formula	space group	system	experiment	functional	remark	result
rock-salt strontium sulphide	Fm-3m	+2.4% biaxial strain in the (110) plane	-	DFT (PBEsol)	-	energy difference ΔE with respect to the unstrained lattice 8.990 meV/atom; average in-plane normal stress (+ tensile, − compressive) 2.392 GPa
wurtzite SiGe	P63mc	-	-	DFT-LDA	-	G_H 58.06 GPa; VRH-averaged elastic modulus E 142.1 GPa; structural energy difference relative to the P3m1 form 15.68 meV/atom; Poisson's ratio (Hill) 0.224; Vickers hardness predicted by an empirical model 8.767 GPa
SiO2	P6422	+1.2% uniaxial strain along [1-100]	-	Vashishta (force field)	-	energy difference ΔE with respect to the unstrained lattice 0.425 meV/atom; uniaxial stress (tension positive) 0.805 GPa
tellurium-I	-	-	volume 34.00 Å³/atom (diffraction)	PET-OMat-S (machine-learned potential)	doubtful: it relaxed to a cell whose proportions differ from the given one's by over 8%	atomic volume 35.2 Å³/atom
ZrSiC2	P3m1	+2% biaxial strain in the (0001) plane	-	DFT (r2SCAN)	-	energy difference ΔE with respect to the unstrained lattice 10.06 meV/atom; average in-plane normal stress (+ tensile, − compressive) 5.906 GPa
Sn4Cu3Au	P2/m	+3% uniaxial strain along [100], other dimensions held	-	DFT (PBEsol)	-	⟨d_NN⟩ 2.664 angstrom; minimum first-shell distance around Au 2.645 angstrom; distance from gold to the furthest atom in its first coordination sphere 2.829 angstrom
AgNi	P-6m2	-	-	DFT (PBE)	-	mass density 9.611 g/cm³; ⟨d_NN⟩ 2.728 angstrom; cell parameter a 2.733 angstrom; unit-cell edge length c 4.450 angstrom; ⟨d⟩ from the Ni site to its 12 NNs 2.730 angstrom
AlB2N3	R32	-	-	PET-OMAD-S (machine-learned potential)	-	atomic volume 9.4 Å³/atom
PbYPS	P4/mmm	-	-	RPBE	-	lowest zone-center optical phonon frequency (negative if imaginary) 62.99 1/cm
lithium scandium tetrafluoride	R-3m	on the lattice of LiGaF4	-	PW91	-	calculated band gap 5.82 eV
Cu2O	Pn-3m	-	volume 12.96 Å³/atom (diffraction)	PET-OMat-S (machine-learned potential)	-	atomic volume 13.1 Å³/atom
ZrHf2GeO8	C222	-	-	DFT (PBEsol)	-	E_f -3.09 eV atom⁻¹
TiTlCsBr6	P3m1	-	-	DFT (PBEsol)	-	conduction-band effective mass 1.83 m₀
SnK2As2	Ibam	-	-	SCAN	-	conduction-band effective mass 0.18 m₀
SnVS2Se2	-	2D sheet	-	AM05	-	average DOS within approximately ±0.2 eV of the Fermi level 0.501 states/eV per atom; spin polarization near the Fermi level 54.44 %; largest atomic spin magnetic moment 0.925 μ_B
tungsten phosphide	P-6m2	-	-	DFT (PBE)	-	E_f -0.39 eV atom⁻¹